formula	space group	system	expt.	method	remark	result
BeCdSeTe	R3m	-	-	PET-OMat-S (machine-learned potential)	-	enthalpy of formation -0.16 eV/atom
palmierite-type Ba3Nb2O8	R-3m	-	-	GGA-PBEsol	-	calculated lowest direct bandgap 4.679 eV
2H-WSSe	No. 186	shear strain of +5.4% between the [0001] and [11$\bar{2}$0] directions	WSSe (P3m1): optical gap 1.84 eV (film, 1 layer, photoluminescence band centre)	GW (G₀W₀@PBEsol)	-	calculated band gap 1.12 eV
α-Si$_3$N$_4$	-	+2% (0001) biaxial strain	unstrained Si3N4 (P31c): optical gap 5.6 eV (powder, diffuse reflectance edge)	r2SCAN0	-	calculated lowest direct bandgap 6.919 eV
ferroelectric LiTaO$_3$	-	-2.4% (11$\bar{2}$0) biaxial strain	-	GGA-PBEsol	doubtful	harmonic mean of the directional hole effective masses 2.132 mₑ
LiMoPO$_5$	No. 62	+0.5% (100) biaxial strain	-	DFT-LDA	-	mean atomic volume 10.8 Å³/atom
KGaF$_4$	No. 119	-	-	GW (G₀W₀@PBE)	-	calculated band gap 9.43 eV
ordered Cd$_{0.2}$Hg$_{0.8}$S	No. 160	-	-	GGA-PBEsol	-	mean atomic volume 25.2 Å³/atom
YTaO$_4$	No. 4	+2.4% (001) biaxial strain	-	GLLB-SC	doubtful	CBM effective mass 1.63 mₑ
defect chalcopyrite HgAl$_2$Te$_4$	-	constrained to the HgGa$_2$Te$_4$ lattice	-	DFT-LDA	-	calculated band gap 1.21 eV
PbSi$_5$N$_8$	No. 166	+3% (0001) biaxial strain	-	GGA-PBEsol	-	mean atomic volume 9.9 Å³/atom
ThSn$_2$O$_6$	No. 162	-	-	r²SCAN	-	⟨ε$_∞$⟩ 3.926; polarization-averaged long-wavelength refractive index 1.982; n$_e$ − n$_o$ -0.046